Calculated properties

Crystal, Space group, Case, Theory, Calculated smallest direct gap [eV], measured
chalcopyrite magnesium silicon phosphide, -, pressure: 1 GPa, HSE06 hybrid DFT, 1.969, "MgSiP2 (chalcopyrite, I-42d) at ambient pressure: band gap = 2.34 eV (UV-vis-NIR transmittance)"
BaSrMgB2S6, Cm, -, DFT (PBEsol), 1.611, -